At the HSE06 level, N occupying the oxygen site in underdense a-InGaZnO$_4$ (ρ = 4.75 g cm⁻³) (oxygen site, original nearest neighbors: Ga 1.83 Å, In 2.10 Å, In 2.21 Å) (remark: a learned potential made the glass; not checked against measurements, and a related check on crystals missed; one site in one model) shows a (-1/+1) CTL above the VBM of 1.46 eV.

At the RPBE//rev-vdW-DF2 level, Ta(NH$_2$)I(ads) → Ta(NH$_2$)(ads) + I(ads) on ε-TaN(10-11) (N termination) (remark: this method puts whole depositions too far uphill) shows a reaction energy at infinite separation of the adsorbed species of 0.27 eV.

At the ωB97M-V//ωB97X-D3(BJ) level, the gas-phase ion-pair formation e⁻ + Ti(NMe2)2(OH)2 → Ti(NMe2)2(OH)⁺ + OH⁻ + e⁻ (remark: not checked against measurements) shows a thermochemical onset at 0 K of 9.13 eV.

At the rev-vdW-DF2 level, the reaction SiH2N(C(CH3)(NCH(CH3)2))(CH(CH3)2)* → SiHN(C(CH3)(NCH(CH3)2))(CH(CH3)2)* + H* on Ni-terminated δ-Ni2Si(100) (axes b < a < c) (remark: this method missed its lab check) shows an activation barrier relative to the adsorbed reactant of 0.31 eV.

According to transition-state theory on optB88-vdW//r²SCAN+rVV10, the reaction O-H* + Ru(tmm)(CO)3 → O-Ru(CO)3(tmm·H)* (Ru(tmm)(CO)3 = tricarbonyl(trimethylenemethane)ruthenium) at a full inhibitor layer of 2,2,6,6-tetramethyl-3,5-heptanedione (enol) (bound by Hthd + OH* → C11H19O2* + H2O; 1.4 per nm²), less one molecule per cell, on a-SiO$_2$ (4.1 OH/nm²) (10 Pa gas pressure, 1.45 nm² cell) (remark: not checked against measurements; one patch of a glass that a learned potential made; the product can fall back, so it assumes a further step that takes 1 s; the slab has a lower form; with estimated vibrations) has a log10 of net reaction events per site per second at 150 °C, disregarding competing reactions of -2.0, a log10 of net reaction events per site per second at 250 °C, disregarding competing reactions of -4.2 and a log10 of net reaction events per site per second at 350 °C, disregarding competing reactions of -5.8.

At the optB88-vdW//rev-vdW-DF2 level, SiCl$_2$F/RuSi(110) (CsCl-type, Ru/Si-terminated) (remark: the same calculation in rev-vdW-DF2 missed its lab check) shows a ΔE$_{form}$ (ref. HF(g), SiH$_4$(g), HCl(g), H$_2$(g)) of -4.35 eV.

According to r2SCAN, polar orthorhombic HfO$_2$ (space group 29) with a cation-site Ti fraction of 3.12% (fully relaxed Hf$_{31}$TiO$_{64}$ supercell, one special quasi-random structure) (remark: not checked against measurements) has an a-axis lattice parameter of 5.244 Å, a unit-cell edge b of 5.020 Å and a unit-cell dimension along the c axis of 5.053 Å.

According to scalar-relativistic MP2, an isolated pair of neutral Na and Xe atoms (lowest electronic state found, head-on collision, by centre-of-mass energy) (remark: not checked against measurements) has a classical turning point at 1 eV of 2.444 Å, a classical turning point at 3 eV of 2.095 Å, a classical turning point at 10 eV of 1.722 Å, a classical turning point at 30 eV of 1.367 Å, a classical turning point at 100 eV of 1.019 Å and a classical turning point at 300 eV of 0.773 Å.

According to r²SCAN+rVV10, wurtzite GaN with Sr on 4.17% of the cation sites and Sn on 4.17% of the cation sites (stress-free, one quasi-random Ga44Sr2Sn2N48 cell) has a cell volume normalized per cation site of 23.52 Å³, a unit-cell c/a ratio of 1.624 and a mean u parameter of 0.3776.

According to HSE06 ΔSCF, an O atom (bonded to 2 Si at 1.70 to 1.74 Å and 1 Hf at 2.27 Å; 3.7 Å from the defect's centre; 0.1 Å into the amorphous HfO2 from the interface) at an O vacancy (charge +2; 3.1 Å into the amorphous SiO2 from the interface) in a stack of a-HfO$_2$-coated a-SiO$_2$ (remark: atoms' shifts narrowly missed their lab check; one small model of the interface; includes a wider rearrangement of the stack) has an O 1s binding energy shift with respect to the same atom without the defect of 1.74 eV.

At the RPBE//rev-vdW-DF2 level, cyclo-CCHCH(O)CH$_2$CH$_2$CH adsorbed on W(110) (remark: the same calculation in rev-vdW-DF2 missed its lab check) shows an E$_{form}$ (ref. H$_2$O(g), CH$_4$(g), H$_2$(g)) of 6.08 eV.

At the r2SCAN level, lithium-intercalated graphite (LiC$_6$) shows an a-axis length of 4.3052 Å and a length of lattice vector c of 3.6817 Å. In experiments on it, a = 4.32, c = 3.7 Å (in situ neutron powder diffraction).